Simulation summary

Within GGA-PBEsol, Bi$_2$Sb$_2$Se$_3$Te$_3$ (C2/m) is found to have an average volume per atom of 30.2 Å³/atom. Within GGA-PBE, Zn2HgCaS4 (P3m1) is found to have an average volume per atom of 24.4 Å³/atom. MoZrN$_2$ (P4/mmm) was studied in MS2, where its E$_f$ equals -0.98 eV atom⁻¹. Within GGA-PBE, Ni$_3$Fe$_8$Hf$_9$ (I4/m) is found to have a net spin moment of 0.12 μB per atom. Within GW (G0W0@PBE), WMoSSe3 (P3m1) is found to have a computed electronic band gap of 1.14 eV. Ni$_2$TiSrSb$_2$ (R3m) was studied in BLYP, where its density of states within about 0.2 eV of the Fermi energy equals 0.332 states/eV per atom. Within GGA-PBE, LiKHI (P4mm) (remark: doubtful) is found to have an electron effective mass of 0.58 mₑ. FeCu$_2$GeTe$_4$ (I$\bar{4}$2m) (at a pressure of 4 GPa) was studied in rVV10, where its net spin moment equals 0.38 μB per atom. Mg2HfZrO6 (P4/mmm) was studied in GGA-PBEsol, where its computed electronic band gap equals 0.71 eV. Al$_9$Ta$_2$Ti (Fmmm) was studied in EAM (force field), where its B$_0$ equals 48 GPa. Within GGA-PBE, Mo$_3$W$_2$N$_5$ (P$\bar{6}$m2) (+0.8% axial strain in the [0001] direction) is found to have an a-axis lattice constant of 2.865 angstrom, a c of 14.52 angstrom, a density ρ of 11.68 g cm⁻³, an average nearest-neighbor distance of 2.181 angstrom, a shortest N nearest-neighbour distance of 2.162 angstrom and a longest N bond length in the first coordination shell of 2.249 angstrom. GaInP$_2$ (P3m1) (+2% axial strain in the [0001] direction) was studied in GW (G0W0@PBE), where its computed lowest direct bandgap equals 1.209 eV. Experiment gives unstrained Ga0.5In0.5P (alloy, F-43m) a band gap of 1.9 eV (298 K, direct, disordered, lattice-matched to GaAs, spectroscopic ellipsometry). MgBi (P-6m2) was studied in PET-OMAD-S (machine-learned potential), where its average volume per atom equals 26.7 Å³/atom. rhombohedral Cr$_2$Se$_3$ (-1.2% biaxial strain parallel to (0001)) was studied in GGA-PBE, where its average volume per atom equals 20.2 Å³/atom. When unstrained Cr2Se3 (R-3) is measured, the volume is 19.49 Å³/atom (diffraction). PdCoSbAs (Pmm2) (-2.4% biaxial strain parallel to (001)) was studied in PET-OMAD-S (machine-learned potential), where its average volume per atom equals 16.5 Å³/atom. Within GGA-PBE, an isolated sheet of SnSe (remark: doubtful: the cell's symmetry or starting geometry may have kept it from a lower structure) is found to have a minimum optical phonon frequency ω$_{min}$ at the Γ point (imaginary modes negative) of -35.33 1/cm. MgKCsTe$_2$ (P$\bar{4}$m2) was studied in PBEsol+SOC, where its computed lowest direct bandgap equals 1.381 eV. hexagonal GeSb2Te4 (R-3m) was studied in GGA-PBE, where its average volume per atom equals 30.4 Å³/atom. Within GGA-PBEsol, InAlN2 (R-3m) (remark: without LO-TO splitting) is found to have a highest Γ-point phonon frequency of 674 1/cm. Within GGA-PBE, Ti$_2$SnSr$_3$O$_9$ (P$\bar{3}$m1) is found to have a hole effective mass (harmonic mean over directions) of 1.085 mₑ. Within GW (G0W0@PBEsol), ZrSn2GeO8 (Cmm2) is found to have a computed electronic band gap of 3.53 eV. Al$_2$CuNi (P3m1) was studied in SCAN, where its average volume per atom equals 13.1 Å³/atom. Within PBE+U, SnNiRbO$_4$ (Pnma) is found to have an a-axis lattice constant of 7.619 angstrom, a lattice parameter b of 6.322 angstrom and a c of 9.593 angstrom. SnSi$_3$ (P3m1) (-0.8% biaxial strain parallel to (0001)) was studied in r²SCAN, where its E$_{strain}$ equals 1.763 meV/atom and its average in-plane stress (tensile positive) equals -1.517 GPa. Mn$_2$CdTe$_3$ (P3m1) (+2% axial strain in the [0001] direction) was studied in HSE, where its largest local magnetic moment (spin contribution) equals 4.433 Bohr magnetons. In$_6$P$_5$As (C222) was studied in r²SCAN, where its longest In bond length in the first coordination shell equals 2.622 angstrom. W3ReS6Se2 (P3m1) was studied in TPSS (remark: doubtful: it includes the strain energy of another functional's geometry), where its E$_f$ equals -0.59 eV atom⁻¹. Within MACE-MPA-0 (machine-learned potential), NiPt$_8$Fe$_7$ (Cmmm) is found to have a Voigt–Reuss–Hill shear modulus of 84.87 GPa, an E$_{Hill}$ of 223.7 GPa, an isotropic Poisson ratio (VRH) of 0.318, a longitudinal sound speed in the polycrystalline material of 4.618 km/s, an isotropic aggregate V$_S$ of 2.387 km/s and a Debye temperature from elastic wave velocities of 330.1 K. A sheet of W3S4Se2 (+1.2% biaxial strain in its plane) was studied in GFN1-xTB (tight binding) (remark: doubtful), where its hole effective mass (harmonic mean over directions) equals 1.134 mₑ. B8 AlP (-0.5% biaxial strain parallel to (0001)) was studied in GGA-PBEsol, where its a-axis lattice constant equals 3.552 angstrom, its c equals 5.772 angstrom, its density ρ equals 3.051 g cm⁻³, its average nearest-neighbor distance equals 2.508 angstrom, its shortest P nearest-neighbour distance equals 2.508 angstrom and its longest P bond length in the first coordination shell equals 2.508 angstrom. In the lab, unstrained AlP (F-43m) shows a density of 2.38 g/cm³ (298 K). Within GGA-PBEsol, zinc-blende AlAs (F$\bar{4}$3m) (+1% equibiaxial strain in (001), other strain components zero) (remark: without LO-TO splitting) is found to have a highest Γ-point phonon frequency of 345 1/cm. In the lab, unstrained AlAs (zinc blende, F-43m) shows a highest zone-centre phonon of 363 cm⁻¹ (Raman). W2S3Se (P3m1) (+3% uniaxial strain along [11-20], other dimensions held) was studied in DFT-LDA, where its computed lowest direct bandgap equals 1.284 eV.